Crystal, Symmetry, Case, Theory, Result, measured
In7P4As3, R3m, R3m order with 14% unlike pairs, revPBE0, calculated smallest valence-to-conduction band gap at the same k-point 1.477 eV, -
Pb2Cd3Se3Te2, R3m, -, HSE06, calculated smallest valence-to-conduction band gap at the same k-point 1.782 eV, -
orthorhombic Ge2N2O, "Cmc21, #36", shear strain of +3.38% between the [100] and [010] directions, DD-r2SCANH, calculated smallest valence-to-conduction band gap at the same k-point 5.586 eV, -
B20 ruthenium monosilicide, -, -, HSE06, calculated smallest valence-to-conduction band gap at the same k-point 0.875 eV, band gap = 0.31 eV (activated resistivity)
monoclinic Ag2PdHg2Cl8, "C2/m, #12", -, HSE06, calculated smallest valence-to-conduction band gap at the same k-point 2.599 eV; orientationally averaged effective hole mass (harmonic average) 0.950 mₑ, -
Hf2PtNiSi2, R3m, on the lattice of Ti2PtNiSi2, B3LYP, calculated smallest valence-to-conduction band gap at the same k-point 2.341 eV, -
C2H6Br5SeTa, Cmc21, -0.8% biaxial strain in the (100) plane, HSE06+D3(BJ), calculated smallest valence-to-conduction band gap at the same k-point 2.882 eV; orientationally averaged effective hole mass (harmonic average) 1.799 mₑ; elastic strain energy 0.213 meV atom⁻¹; average in-plane stress (tensile positive) -0.211 GPa, -
monoclinic ordered Sc2Te0.5Se2.5, "C2, #5", uniaxial [100] strain of +3.6%, HSE06, calculated smallest valence-to-conduction band gap at the same k-point 1.860 eV; orientationally averaged effective hole mass (harmonic average) 0.353 mₑ; elastic strain energy 7.150 meV atom⁻¹; tension-positive uniaxial stress 2.568 GPa, -